DFT results

[HSE06] Cu2Ga2Sn in P-3m1, trigonal: lowest optical phonon at the zone centre (negative if imaginary) = 62.36 cm⁻¹
[r2SCAN] zinc telluride (ZnTe) in P4_2/mnm, tetragonal, +4.5% shear, axes [110] and [001]: computed smallest direct gap = 1.836 eV [expt.: unstrained ZnTe (F-43m): band gap = 2.3 eV (300 K)]
[HSE06+D3(BJ)] CH8N4O4S in P-1, triclinic: computed band gap = 7.02 eV
[LDA] Mo2Al3 in I4/mmm, tetragonal, +2.4% biaxial strain in (001), no Poisson relaxation: density of states within about 0.2 eV of the Fermi level = 0.532 states/eV per atom
[HSE06] Mo2Ga2C in P63/mmc, +1.6% uniaxial strain along [0001]: computed band gap = 0.00 eV [expt.: unstrained Mo2Ga2C (P63/mmc): band gap = 0 eV (metallic, no gap)]
[vdW-DF-cx] Ca3RuFe2O9 in P4/mmm, tetragonal: net magnetic moment = 0.48 μB per atom
[PBEsol] Mg3TaAu4 in P4/mmm, tetragonal: bulk modulus = 114 GPa
[GW (G₀W₀@r²SCAN)] KMg4PAs2 in P4/mmm, tetragonal, pressurized to 4 GPa: computed band gap = 1.80 eV
[optB86b-vdW] TaNb2Mo8 in C2/m, monoclinic: density of states within about 0.4 eV of the Fermi level = 0.539 states/eV per atom
[PBEsol] SiSe2 in P21/c, -2% uniaxial strain along [010]: volume = 25.3 Å³ per atom [expt.: unstrained SiSe2 (Ibam): volume = 28.25 Å³/atom (diffraction)]
[WC] LaSH in P-6m2, hexagonal, pressurized to 9 GPa: hole mass (harmonic mean over directions) = 0.398 m_e
[HSE06+D3] C5H13Cl3N2Zn in P2_1, monoclinic, pressurized to 6 GPa: longest distance from N to its first shell of neighbours = 1.033 Å, change in volume = -19.47 %
[PBEsol] VNi3Si2 in P-6m2, hexagonal: density of states within about 0.2 eV of the Fermi level = 0.769 states/eV per atom
[r2SCAN] Fe2VCSn in P4/mmm (remark: not the ground state): bulk modulus = 160 GPa
[PET-OMAD-S (machine-learned potential)] Cs4CdSc2Cl12 in R-3m, rhombohedral: bulk modulus = 18 GPa
[r2SCAN] La4GePTe2 in P2/m: lattice constant a = 7.690 Å, lattice constant b = 4.447 Å, lattice constant c = 7.891 Å, density = 5.951 g/cm³, mean distance to the nearest neighbour = 3.109 Å